Within vdW-DF3-opt2, a neutral tin vacancy defect (next to 2 Ge and 2 Sn) in Si<sub>2</sub>GeSn (Pmm2) (32-atom cell) is found to have an electronic density of states near the Fermi level (within about 0.4 eV) of 0.191 states/eV per atom.

Within MS-B86bl, a (10-11)-oriented surface of Y<sub>2</sub>C electride (12.2 Å film) is found to have a work function φ of 2.70 eV. When Y2C (R-3m) is measured, the work function is 2.9 eV (polycrystal, photoelectron spectroscopy).